Q: What does DFT (r2SCAN) give for La2GaAs (Cmcm, No. 63)?
A: The lowest principal resistivity ρ_min at room temperature (phonon scattering only) is 54.44 μΩ cm.

Task: estimate the hybrid DFT (HSE06) result for La2OSe2 (P21/c, No. 14).
Answer: calculated smallest valence-to-conduction band separation at the same k-point 3.01 eV

Task: estimate the r2SCAN+D4 result for HfSeS (P3m1, No. 156).
Answer: E_form -1.68 eV atom⁻¹

Q: What does DFT (r2SCAN) give for ScNbO4 (C2/m, No. 12)?
A: The calculated bandgap energy is 3.75 eV.
In the lab, ScNbO4 (monoclinic wolframite-type, P2/c) shows a band gap of 4.8 eV (powder, UV-vis diffuse reflectance).